Within optB88-vdW, SnGe (Cm, No. 8) (remark: doubtful: it includes the strain energy of another functional's geometry) is found to have an E_form of 0.22 eV per atom.
Ba2InPO6 (Fm-3m) was studied in HSE (remark: doubtful), where its directional harmonic mean hole mass ⟨1/mh*⟩⁻¹ equals 1.301 m_0.
Measurements on Ga2O3 (C2/m) find a volume of 10.44 Å³/atom (273 K, diffraction). β-Ga2O3 (C2/m) was studied in DFT-LDA, where its atomic volume equals 10.3 Å³ per atom.
ZnInAlTe4 (I-4) was studied in PET-MAD-S 1.6 (machine-learned potential), where its atomic volume equals 32.8 Å³ per atom.
WMoIrCo (Pmmm) was studied in optPBE-vdW, where its mean density of states in a window of roughly ±0.2 eV centred on EF equals 0.592 states/eV per atom and its mean Fermi velocity ⟨vF⟩ equals 5.635 10⁵ m/s.
Within HSE, ZnSnSSe (Cm, No. 8) is found to have a calculated smallest valence-to-conduction band gap at the same k-point of 2.170 eV.
Within PET-MAD-S 1.6 (machine-learned potential), YHf2N3 (I4/mmm, No. 139) is found to have an E_form of -1.92 eV per atom.
LiYTe2 (P3m1, No. 156) was studied in GGA-PBEsol, where its elastic constant C13 equals 17.63 GPa, its elastic constant C33 equals 47.63 GPa, its elastic constant C44 equals 1.07 GPa and its νH equals 0.390.
Within HSE, Hf2CrIn (Cmmm, No. 65) is found to have a mean density of states in a window of roughly ±0.4 eV centred on EF of 0.403 states/eV per atom.
As measured, TeO3 (R-3c) has a volume of 11.35 Å³/atom (diffraction). Within r2SCAN+D3(BJ), beta-TeO3 is found to have an atomic volume of 11.4 Å³ per atom.
Li2HfZn3 (P4/mmm, No. 123) was studied in r²SCAN, where its atomic volume equals 15.4 Å³ per atom.
Within r²SCAN, cubic antiperovskite Mg3NSb is found to have a cell length a of 4.340 angstrom, a D_calc of 4.238 g/cm^3, an average nearest-neighbor distance of 2.350 angstrom, a shortest bond length from N to its first coordination sphere of 2.170 angstrom and a distance from N to its farthest first-shell neighbor of 2.170 angstrom.
HfZrGe (P4/nmm, No. 129) was studied in r2SCAN+D3(BJ)-ATM, where its E_form equals -0.66 eV per atom.
Within GGA-PBEsol, AlInP2 (Cm, No. 8) is found to have a GH of 37.24 GPa, a Young's modulus (Voigt–Reuss–Hill average) of 96.06 GPa, a max. Γ phonon freq. (computed cell) of 420.5 1/cm, an InP–AlP mixing energy (P63mc endmembers as reference) of 15.09 meV atom⁻¹, a νH of 0.290 and a calculated Vickers hardness (empirical relation) of 5.623 GPa.
Ir2PtNi (I-4m2) was studied in r²SCAN, where its lowest zone-centre optic mode frequency (negative when imaginary) equals 139.3 1/cm.
Zn2PN3 (Cmc21, No. 36) was studied in WC, where its calculated smallest valence-to-conduction band gap at the same k-point equals 3.377 eV.
In the lab, unstrained CoPd3 (phase not stated) shows a saturation moment per atom of 0.85 μB (extrapolated to 0 K and infinite field, magnetic induction). CoPd3 (P4/mmm, No. 123) (-1% biaxial strain in the (001) plane) was studied in GGA-PBEsol, where its magnetic moment per atom equals 0.70 μB per atom.
Within PET-OMAD-S (machine-learned potential), LiO8 (Cm, No. 8) is found to have an atomic volume of 10.9 Å³ per atom.
Within PET-MAD-S 1.6 (machine-learned potential), RbKPdCl4 (Pmmm, No. 47) is found to have an atomic volume of 30.8 Å³ per atom.
Al2PAs (P21/m, No. 11) was studied in MS2, where its calculated Eg equals 0.82 eV.
PtAu2Cu9 (P-3m1, No. 164) was studied in HSE, where its E_form equals -0.12 eV per atom.
AgH2N (P-421m, No. 113) was studied in r2SCAN+D3(BJ), where its E_form equals 0.18 eV per atom.
Within PET-OMat-S (machine-learned potential), Li5AuCu4 (Cmmm, No. 65) is found to have an E_form of -0.16 eV per atom.
Mg2ScPd3 (P4/mmm, No. 123) (+3% uniaxial strain along [110]) was studied in GGA-PBEsol, where its mean density of states in a window of roughly ±0.2 eV centred on EF equals 0.387 states/eV per atom and its longitudinal stress in uniaxial tension (+) or compression (−) equals 2.930 GPa.
Y3AlN (Pm-3m, No. 221) (-1.6% biaxial strain in the (111) plane) was studied in r²SCAN, where its cell length a equals 4.732 angstrom, its D_calc equals 4.826 g/cm^3, its average nearest-neighbor distance equals 2.556 angstrom, its shortest bond length from N to its first coordination sphere equals 2.366 angstrom, its distance from N to its farthest first-shell neighbor equals 2.366 angstrom and its lattice strain Δd/d0 of the (111) planes equals 0.825 %.
Mg6ZnO7 (R-3m) (at 4 GPa) was studied in GGA-PBEsol, where its atomic volume equals 9.2 Å³ per atom.
Mo3RhPt2 (P4/mmm, No. 123) was studied in TM, where its atomic volume equals 14.8 Å³ per atom.
CaZnOS (P63mc, No. 186) was studied in DFT-LDA (remark: doubtful: it includes the strain energy of another functional's geometry), where its E_form equals -2.11 eV per atom.
Si4CGe3 (Amm2, No. 38) (at 9 GPa) was studied in r²SCAN, where its atomic volume equals 17.0 Å³ per atom.
Ti2ZrNi (P4/mmm, No. 123) was studied in PET-OMat-S (machine-learned potential), where its GH equals 46.22 GPa, its Young's modulus (Voigt–Reuss–Hill average) equals 122.4 GPa, its elastic constant C11 equals 174.6 GPa, its elastic constant C12 equals 91.18 GPa, its elastic constant C13 equals 93.44 GPa and its elastic constant C33 equals 143.1 GPa.
Within AM05, VRh2Ni (P4/mmm, No. 123) (on the lattice of TiRh2Ni) is found to have a magnetic moment per atom of 0.00 μB per atom.
BeZn4SeTe4 (Imm2, No. 44) was studied in HSE, where its calculated smallest valence-to-conduction band gap at the same k-point equals 2.339 eV.